compound & symmetry & case & theory & remark & result & lab value \\
\hline
triclinic C$_{10}$H$_{14}$O$_{4}$Pt & P$\bar{1}$ & - & rev-vdW-DF2 & doubtful & m$_{e}$* 2.89 mₑ & - \\
orthorhombic Sc$_{3}$HfCo$_{4}$ & Pmmm & - & PBEsol+DMFT & - & theoretical band gap E$_{g}$ 0.00 eV & - \\
Ba3Cr2O8 & R-3m & +2.25% biaxial strain in the (10-10) plane, other dimensions held & GGA-PBEsol & - & magnetic moment 0.15 μB per atom & - \\
rhombohedral AuRhO$_{2}$ & R$\bar{3}$m & - & r2SCAN meta-GGA & - & strong-absorption edge at α = 10 × 10⁴ cm⁻¹ 1.540 eV; reflectance at 589 nm 41.38 %; 589 nm refractive index 3.590; extinction coefficient at 589 nm 1.852; extinction coefficient at 193 nm 1.198 & - \\
monoclinic RbCrSe$_{2}$ & C2/c & - & r2SCAN meta-GGA & - & unit-cell edge length a 7.496 angstrom; b lattice parameter 12.06 angstrom; cell parameter along the c axis 6.100 angstrom; density 3.894 g/cm^3; average nearest-neighbor distance ⟨d$_{NN}$⟩ 2.686 angstrom; lattice parameter β (conventional cell) 113.9 ° & - \\
tetragonal Zr$_{3}$NbFe$_{2}$ & P4/mmm & on the lattice of Ti3NbFe2 & HISS & - & theoretical band gap E$_{g}$ 0.00 eV & - \\
cubic La$_{2}$AgPb & Fm$\bar{3}$m & - & r2SCAN meta-GGA & - & density of states within about 0.2 eV of the Fermi energy 1.038 states/eV per atom; average v$_{F}$ 2.283 10⁵ m/s; shear modulus (VRH average) 14.92 GPa; Hill Young's modulus E$_{H}$ 40.95 GPa; elastic stiffness constant C$_{11}$ 66.16 GPa; elastic stiffness constant C$_{12}$ 47.07 GPa & - \\
monoclinic MgCuAlTe$_{3}$ & Cm & - & GGA-PBEsol & without LO-TO splitting & highest Γ-point phonon frequency 323 cm^-1 & - \\
cubic AlY & Pm$\bar{3}$m & - & GGA-PBEsol & - & bulk modulus B 68 GPa & - \\
orthorhombic Pt$_{10}$PbGe & Pmmm & - & r2SCAN meta-GGA & - & bulk modulus B 223 GPa & - \\
CSe2 & P42/mnm & at 1.5 GPa & r²SCAN+D3(BJ) & doubtful & orientationally averaged effective hole mass (harmonic average) 0.651 mₑ & - \\
monoclinic FeCo$_{4}$Zn & C2/m & - & GGA-PBEsol & - & formation energy per atom 0.01 eV per atom & - \\
monoclinic AuZn$_{5}$ & P2$_{1}$/m & - & PET-OMAD-S (machine-learned potential) & doubtful: it relaxed to a cell whose proportions differ from the given one's by over 8% & volume 14.4 A^3/atom & - \\
KSc2I6 & P-31m & - & PET-OMat-S (machine-learned potential) & - & volume 44.2 A^3/atom & - \\
triclinic C$_{20}$H$_{16}$Br$_{4}$FeS$_{8}$Se$_{8}$ & P$\bar{1}$ & -1% uniaxial strain along [010] & HSE06+D3(BJ) & - & maximum local spin moment 4.028 μ_B & - \\
tetragonal ReNCl & P4/nmm & - & OFR2 & - & magnetic moment 0.27 μB per atom & - \\
trigonal Ga$_{2}$SiGeO$_{6}$ & P31m & at 6 GPa & r2SCAN meta-GGA & - & theoretical band gap E$_{g}$ 4.09 eV & - \\
rhombohedral double perovskite Ba$_{2}$BiSbO$_{6}$ & - & -0.5% biaxial strain in the (0001) plane & GW (G0W0 from HSE06) & - & theoretical band gap E$_{g}$ 3.37 eV & - \\
In & I4/mmm & +1% uniaxial strain along [001] & PBEsol+D3 & - & volume 24.7 A^3/atom & unstrained In (I4/mmm): volume 25.49 Å³/atom (diffraction) \\
monoclinic ZrV$_{2}$O$_{6}$ & Cm & spins parallel & DFT-LDA & - & maximum local spin moment 1.067 μ_B & - \\
tetragonal LiAlSiS$_{4}$ & I$\bar{4}$ & - & r2SCAN meta-GGA & - & m$_{e}$* 0.50 mₑ & - \\
gahnite (ZnAl$_{2}$O$_{4}$) & - & -1% uniaxial strain along [110] & r2SCAN meta-GGA & - & strain energy E$_{s}$ 0.931 meV atom⁻¹; stress along the uniaxial loading direction (positive for tension) -2.976 GPa & - \\
monoclinic ReSnTeS$_{2}$Se & Cm & -1.5% biaxial strain in the (010) plane & r2SCAN meta-GGA & - & maximum distance from S to its first-shell neighbors 2.577 angstrom; lattice strain perpendicular to the (010) planes 0.465 % & - \\
Bi2Sc2O & P4/mmm & at 8 GPa & r2SCAN meta-GGA & - & density of states within about 0.2 eV of the Fermi energy 0.696 states/eV per atom & - \\
tetragonal MnCo$_{2}$Ni$_{9}$ & I4/mmm & I4/mmm order with 67% unlike pairs & MEAM (force field) & - & shear modulus (VRH average) 86.07 GPa; Hill Young's modulus E$_{H}$ 224.3 GPa; maximum zone-centre phonon frequency ω$_{max}$ of the modelled cell 321.0 cm^-1; E − E(P4/mmm ordering) 0.968 meV atom⁻¹; Poisson's ratio (Voigt–Reuss–Hill average) 0.303; polycrystalline longitudinal sound velocity 5.896 km s⁻¹ & - \\
Ba3CaW2O6F8 & P1 & - & GGA-PBEsol & doubtful & m$_{e}$* 2.93 mₑ & - \\
monoclinic C$_{10}$H$_{2}$I$_{2}$O$_{2}$S$_{2}$ & P2$_{1}$/c & at 4.5 GPa & HSE12 & - & theoretical band gap E$_{g}$ 1.10 eV & - \\
rhodochrosite (MnCO3) & - & +2% strain applied along the [0001] axis & DFT-LDA & - & theoretical band gap E$_{g}$ 2.06 eV & - \\
tetragonal FeMnPt$_{3}$Ni & P4mm & at 6 GPa & r²SCAN-L & not the ground state & magnetic moment 1.30 μB per atom & - \\
rhombohedral CsICl$_{6}$ & R$\bar{3}$ & - & PBEsol+D3(BJ) & - & orientationally averaged effective hole mass (harmonic average) 2.038 mₑ; optical transition energy (median) 4.481 eV & - \\
delafossite YCuO$_{2}$ & R$\bar{3}$m & -1.2% biaxial strain in the (10-10) plane & r2SCAN meta-GGA & - & theoretical min. direct gap 2.957 eV & - \\
tetragonal La$_{2}$Pt$_{3}$ZnSn$_{4}$ & P$\bar{4}$m2 & +3% biaxial strain in the (001) plane & LAK & - & density of states within about 0.2 eV of the Fermi energy 0.414 states/eV per atom & - \\